Computed values

Pb substituting for Al (site 2 of 2) in ScInAl4N6 in Cm (1 in 12) was studied in revPBE, where its calculated largest E_g near the Fermi energy equals 1.959 eV and its calculated energy separation between the highest filled and lowest empty states equals 0.000 eV. zircon-type LuPO4 in I41/amd was studied in GGA-PBE, where its calculated largest E_g near the Fermi energy equals 6.065 eV and its calculated energy separation between the highest filled and lowest empty states equals 6.065 eV. Experimentally, LuPO4 (I41/amd) has an optical gap of 8.6 eV (host exciton creation energy).